Calculated properties

Pd₂AgZn in P4/mmm, #123; LDA; computed band gap 0.00 eV
ordered TiCoSi₀.₅Ge₀.₅ in Pmc2₁, #26, 4/4 SL; PBEsol; formation energy -0.79 eV/atom
americium oxychloride (AmOCl) in P4/nmm, #129; r2SCAN; largest spin moment on one atom 6.015 μB
SrCoPdGa in Pmm2, #25, 1/1 SL; r2SCAN; density 6.288 g/cm³; mean distance to the nearest neighbour 2.609 Å; lattice constant a 4.279 Å; lattice constant b 6.782 Å; lattice constant c 5.873 Å; mean distance from Pd to its 6 nearest neighbours 2.601 Å
YBiO₃ in P3m1, #156, 1/1 SL; DD-r²SCANH; computed band gap 4.18 eV [expt.: YBiO3 (defective fluorite-type cubic, Fm-3m): smallest direct gap = 3.6 eV (film, spectroscopic ellipsometry and optical transmission)]
ordered ReSSe₀.₅Te₀.₅ in P3m1, #156; r²SCAN+D3(BJ); formation energy -0.18 eV/atom
Ga₂Se₂S in I4₁md, #109; B3LYP; onset of strong absorption (10 per μm) 4.014 eV; reflectance at 589 nm 16.73 %; refractive index at 589 nm 2.384; extinction coefficient at 589 nm 0.000; refractive index at 193 nm 2.713; extinction coefficient at 193 nm 1.625
SrMgSb in I4/mmm, #139; PET-OMat-S (machine-learned potential); volume 29.9 Å³/atom
ordered CeSeBr₀.₅Cl₀.₅ in P-4m2, #115, 1/1 SL; SevenNet-l3i5 (machine-learned potential); bulk modulus 56 GPa
Sc₂AgMg in Cmcm, #63; HSE06; computed band gap 0.00 eV
LaFeAl₃ in Pm-3m, #221; r2SCAN; density 4.823 g/cm³; mean distance to the nearest neighbour 2.470 Å; lattice constant a 4.562 Å; mean distance from Fe to its 6 nearest neighbours 2.281 Å
Cu3Au-type TiIr₃; BEEF-vdW; computed band gap 0.00 eV